Simulation summary

At the DFT (r2SCAN) level, Ca2FeMoO6 (I4/m, no. 87) (on the lattice of Sr2FeMoO6) shows a DOS near EF (about ±0.2 eV) of 0.202 states/eV per atom, a spin polarization near the Fermi level of -100 % and a maximum local spin moment of 3.924 μ_B. Measurements on unstrained Ca2FeMoO6 (P21/c) find an ordered moment of 4 μB (for Fe, neutron diffraction).

According to rVV10, CuNCO (Cm) has a frequency of the lowest Γ-point optical mode (negative values denote imaginary frequencies) of 40.47 cm⁻¹.